At the GW (G0W0 from r2SCAN) level, LaCd3P3 (space group No. 194) (start: r²SCAN) shows a calculated VBM–CBM gap of 1.07 eV. As measured, it has a band gap of 0.73 eV (hexagonal ScAl3C3-type, powder, diffuse reflectance).
According to DFT (PBE), the (10-14) surface of YNbN2 (space group R-3m) has a WF of 2.30 eV.
At the DFT (PBE) level, CdI2-type nickel ditelluride shows a ΔE_f of -0.22 eV per atom. As measured, NiTe2 (P-3m1) has a formation enthalpy of -21 kcal/mol (298 K).
At the DFT (PBEsol) level, CH3/H-functionalized Ge(111) (CH3:H = 2:1, ε = −1.5%) shows an energy of grafting of 0.304 eV per site.
At the DFT (r2SCAN) level, La2Zr4C5 (space group R-3m) shows a net spin moment of 0.00 μB per atom.
At the DFT (r2SCAN) level, Sr3Sb2O3 (space group P63mc) shows a mass density of 4.84 g/cm³, an E_hull (compound itself excluded from the hull) of 156 meV atom⁻¹ and a crystal binding energy relative to isolated atoms of 4.45 eV per atom.
According to r2SCAN+rVV10, the (101) surface of NbBO4 (space group I41/amd) has a semilocal IP of 7.33 eV and a χ (semilocal DFT) of 4.19 eV.
At the DFT (PBEsol) level, the MOS structure with MoC gate, 1.8 nm HfO2 dielectric and 0.4 nm SiO2 interlayer (2 Al in the capping plane, 1 N in the O plane) shows a separation work of 6.57 J m-2.